How well do first-principles methods describe AlMo4S8 (R3m)?

Volume
- calculated, r2SCAN meta-GGA: 18.02 Å³/atom
- experiment: 17.63 Å³/atom (diffraction)